Computed values

Formula  Symmetry  Case  Method  Result  experiment
Cs3Bi3Te2SSe3  Cm  -  HISS  theoretical Eg^dir 1.881 eV; shear modulus (VRH average) 15.29 GPa; Hill Young's modulus EH 38.56 GPa; Poisson's ratio (Voigt–Reuss–Hill average) 0.261; polycrystalline longitudinal sound velocity 2.807 km/s; polycrystalline transverse sound velocity 1.597 km/s  -
scheelite-type CaMoO4  -  -  GW (G0W0 from HSE06)  theoretical Eg^dir 5.902 eV  band gap 3.87 eV (powder, optical band gap)
In2GaP3  I-4m2, tetragonal  -  PBEsol0  theoretical Eg^dir 2.150 eV  -
gamma-CuI  -  -  GW (G0W0 from HSE06)  theoretical Eg^dir 2.711 eV  band gap 3.0 eV
Ca4LaB3O10  Cm  at 5 GPa  GW (G0W0 from HSE06)  theoretical Eg^dir 7.167 eV  -
Rb3WO3F3  R3, rhombohedral  +3% shear, axes [1-100] and [11-20]  HSE06  theoretical Eg^dir 6.163 eV  -
Zn2GeSiSb3P  P1, triclinic  keeping the Zn2GeSiSb3As lattice  HSE06  theoretical Eg^dir 0.924 eV  -
Au2GaAlO4  Pmma  -  WC  theoretical Eg^dir 0.311 eV  -
Ba2SiS4  Ama2  -  r2SCAN  theoretical Eg^dir 3.705 eV  -
NaLi2As  R3m, rhombohedral  -  PBEsol  theoretical Eg^dir 0.297 eV  -
CsKLa2O4  P-6m2, hexagonal  -  DD-RSH-CAM  theoretical Eg^dir 5.785 eV  -
HIrS2  R3m, rhombohedral  -  HSEsol  theoretical Eg^dir 2.597 eV  -
MgAl2TiO6  R3, rhombohedral  under uniaxial strain of -2.4% in the [0001] direction  PBEsol  theoretical Eg^dir 3.483 eV  -
AsSCl  P3m1  -  rVV10  theoretical Eg^dir 1.448 eV  -
Cs2Na2CdP2  R-3m  -  optB88-vdW  theoretical Eg^dir 0.882 eV  -
KRb3Pt2H4  P-4m2, tetragonal  under uniaxial strain of -1.6% in the [100] direction  HSE06  theoretical Eg^dir 2.852 eV  -
orthorhombic BeSiN2  -  pressure: 10 GPa  HSE06  theoretical Eg^dir 6.653 eV  -
Hf2N2Se  P-3m1, trigonal  -  HSE06  theoretical Eg^dir 2.827 eV  -
Sn2Si3  C2/m  -  LDA  theoretical Eg^dir 0.302 eV  -
Na3H2At  I4/mmm, tetragonal  -  PBEsol  theoretical Eg^dir 3.446 eV  -
Al2S2IBr  Cm, monoclinic  -  HSE06+D3  theoretical Eg^dir 2.845 eV  -
RuGe2  Pnnm, orthorhombic  keeping the PtGe2 lattice  HSE06  theoretical Eg^dir 0.888 eV  -
BaVPO6  P312, trigonal  keeping the BaVAsO6 lattice  GW (G0W0 from r²SCAN)  theoretical Eg^dir 2.925 eV  -
YCuOSe  P4/nmm, tetragonal  pressure: 10 GPa  HSE06  theoretical Eg^dir 2.896 eV  YCuOSe (tetragonal layered LaCuOS-type, P4/nmm) at ambient pressure: band gap 2.58 eV (powder, diffuse reflectance)